stannous bromide [Pnma, no. 62]
functional: evGW0@PBEsol
calculated band gap: 3.57 eV
observed: band gap 3.5 eV (single crystal, 300 K, optical absorption)

tetragonal lead monoxide, +6.75% shear strain between [100] and [001]
functional: HISS
calculated band gap: 2.15 eV
observed: unstrained PbO (tetragonal alpha-PbO, P4/nmm): band gap 1.9 eV (optical measurement)

MnSb4Se7 [C2/m, no. 12], spins parallel
functional: LDA
calculated band gap: 0.00 eV

calcium astatide [P-3m1, no. 164], +1% biaxial strain in the (0001) plane
functional: LDA
calculated band gap: 2.81 eV

Na5AgAs2S8 [Pm, no. 6], -0.75% uniaxial strain along [010]
functional: HSE06
calculated band gap: 2.92 eV

La2Ni2Ag [Cmmm, no. 65]
functional: r2SCAN-L
calculated band gap: 0.00 eV

hexagonal gadolinium(III) oxide [P-3m1, no. 164], +0.5% biaxial strain in the (10-10) plane
functional: optB86b-vdW+U+SOC
calculated band gap: 3.84 eV
observed: unstrained Gd2O3 (cubic, Ia-3): band gap 5.4 eV

KBiSSe [R3m, no. 160], R3m order with 33% unlike pairs
functional: r2SCAN
calculated band gap: 1.64 eV

ZnN2 [C2/m, no. 12]
functional: r2SCAN+rVV10
calculated band gap: 0.00 eV

barium hexaboride [Pm-3m, no. 221]
functional: HSE06
calculated band gap: 0.39 eV

Zn6N [P-31m, no. 162]
functional: HSE06
calculated band gap: 0.00 eV

FeCo9Pt2 [P3m1, no. 156]
functional: r2SCAN
calculated band gap: 0.00 eV

Ag2Cd2InGa [Pm, no. 6]
functional: SCAN+rVV10
calculated band gap: 0.00 eV

HgMg2S2Te [P3m1], +0.5% uniaxial strain along [0001]
functional: PBEsol
calculated band gap: 0.00 eV

Ta2VSnSe8 [P3m1], -3% uniaxial strain along [11-20], other dimensions held
functional: LDA
calculated band gap: 0.00 eV

C8H7ClO2Ru [P-1, no. 2], at 4 GPa
functional: HSE06+D3
calculated band gap: 3.89 eV